Calculated properties

Task: estimate the PBE+U result for CsMnW2O8 (P-1).
Answer: cell parameter a 5.446 Å, length of lattice vector b 5.611 Å and unit cell dimension c 8.798 Å

Task: estimate the PBE+U result for BiCoFe2O6 (P2_1/c).
Answer: cell parameter a 5.217 Å, length of lattice vector b 5.327 Å, unit cell dimension c 9.838 Å and angle β between the conventional lattice vectors a and c 117.2 °

Q: What does PBE+D3(BJ) give for Sb2Te3 (R-3m) (+0.5% biaxial strain in the (0001) plane)?
A: The cell parameter a is 4.296 Å, the unit cell dimension c is 29.67 Å, the crystal density is 6.581 g cm⁻³, the ⟨dNN⟩ is 3.040 Å, the shortest bond length from Te to its first coordination sphere is 3.012 Å and the longest Te bond length in the first coordination shell is 3.155 Å.
In experiments on unstrained Sb2Te3 (R-3m), a = 4.265, c = 30.444 Å (powder X-ray diffraction) and the density is 6.49 g/cm³.

Q: What does r²SCAN give for C2WZr (Pmm2) (-3% uniaxial strain along [001])?
A: The cell parameter a is 2.882 Å, the length of lattice vector b is 3.102 Å, the unit cell dimension c is 5.232 Å, the crystal density is 10.62 g cm⁻³, the ⟨dNN⟩ is 2.216 Å and the shortest bond length from Zr to its first coordination sphere is 2.329 Å.

Q: What does PBEsol give for CoCuO4Ti (Imma)?
A: The cell parameter a is 5.800 Å, the length of lattice vector b is 5.915 Å, the unit cell dimension c is 8.040 Å, the crystal density is 5.643 g cm⁻³, the ⟨dNN⟩ is 1.940 Å and the shortest bond length from Ti to its first coordination sphere is 1.969 Å.

Q: What does PBE give for Cu6SnGe (Pmm2) (+0.8% uniaxial strain along [010])?
A: The cell parameter a is 4.273 Å, the length of lattice vector b is 5.583 Å, the unit cell dimension c is 4.652 Å, the crystal density is 8.567 g cm⁻³, the ⟨dNN⟩ is 2.630 Å and the shortest bond length from Ge to its first coordination sphere is 2.628 Å.

Task: estimate the PBEsol result for beta-SSn (Cmcm).
Answer: cell parameter a 4.039 Å, length of lattice vector b 11.30 Å, unit cell dimension c 4.036 Å, crystal density 5.435 g cm⁻³, ⟨dNN⟩ 2.589 Å and shortest interatomic distance involving Sn 2.589 Å
Experiment gives SSn (herzenbergite, Pnma) a density of 5.197 g/cm³ (calculated from cell, X-ray).

Task: estimate the PBE+D3(BJ) result for Nb4SSe7 (P3m1) (-2% biaxial strain in the (0001) plane).
Answer: cell parameter a 3.335 Å, unit cell dimension c 24.54 Å, crystal density 6.721 g cm⁻³, ⟨dNN⟩ 2.556 Å, shortest bond length from Nb to its first coordination sphere 2.455 Å and longest Nb bond length in the first coordination shell 2.586 Å